First-principles data

Pb6S2Se3Te in P-3m1, No. 164, In_Pb (site 1 of 3), 1 in 24 by PBEsol (remark: doubtful: the k-mesh, or the interpolation on it, may be too coarse) -> computed largest eigenvalue gap in the neighborhood of the Fermi level 0.219 eV
RbHg2F5 in Immm, neutral Rb vacancy, 32-atom cell by revPBE0 -> computed largest eigenvalue gap in the neighborhood of the Fermi level 2.914 eV, computed energy gap between occupied and unoccupied states 0.279 eV, net magnetic moment of the simulation cell (spin only) 1 μB, highest spin moment of any atom 0.173 μB
Bi2TiO5 in Cmc2_1, No. 36, P_O (1-fold site), 1 in 20 by LDA (remark: doubtful) -> computed largest eigenvalue gap in the neighborhood of the Fermi level 1.480 eV
RaGa2SiSe6 in P1, No. 1, Se_i[0], 30-atom cell by TM -> computed largest eigenvalue gap in the neighborhood of the Fermi level 2.002 eV, computed energy gap between occupied and unoccupied states 2.002 eV
ordered CdS0.5Se0.5 in Cm, No. 8, S_Se[0] (site 2 of 2), 32-atom cell by AM05 -> computed largest eigenvalue gap in the neighborhood of the Fermi level 0.809 eV, computed energy gap between occupied and unoccupied states 0.809 eV
B1 aluminum nitride, As_Al, 1 in 27 by SCAN -> computed largest eigenvalue gap in the neighborhood of the Fermi level 3.821 eV, computed energy gap between occupied and unoccupied states 3.821 eV; vs lab value: undoped AlN (phase not stated): band gap 6.2 eV (298 K, second group's measurement, ±0.1 eV, optical absorption)
ordered Hf0.5Ti0.5SiO4 in P3, No. 143, V_O[0] (site 3 of 4), 36-atom cell by r²SCAN -> computed largest eigenvalue gap in the neighborhood of the Fermi level 3.322 eV, computed energy gap between occupied and unoccupied states 3.322 eV
AgHg2GaTe4 in I-42m by B3LYP -> computed largest eigenvalue gap in the neighborhood of the Fermi level 0.711 eV, computed energy gap between occupied and unoccupied states 0.711 eV
wurtz-stannite MgCu2SiS4, Se_Mg, 1 in 4 by HSE06 -> computed largest eigenvalue gap in the neighborhood of the Fermi level 2.296 eV, computed energy gap between occupied and unoccupied states 2.296 eV; vs lab value: undoped MgCu2SiS4 (Pmn21): band gap 3.2 eV (powder, UV/Vis/NIR diffuse reflectance)
Rb3K3Pd3SiC5 in P31m, close pair by HSE06 -> computed largest eigenvalue gap in the neighborhood of the Fermi level 1.672 eV, computed energy gap between occupied and unoccupied states 1.672 eV, pair interaction energy E_int (negative values indicate attraction) -0.992 eV
MgLuAlO4 in R3m, No. 160, V_O[0] (next to 1 Al and 3 Mg), 28-atom cell by r2SCAN+D4 -> computed largest eigenvalue gap in the neighborhood of the Fermi level 2.629 eV, computed energy gap between occupied and unoccupied states 2.629 eV
FrK2F3 in P-3m1, No. 164, Cs_Fr, 1 in 9 by r²SCAN -> computed largest eigenvalue gap in the neighborhood of the Fermi level 6.074 eV, computed energy gap between occupied and unoccupied states 6.074 eV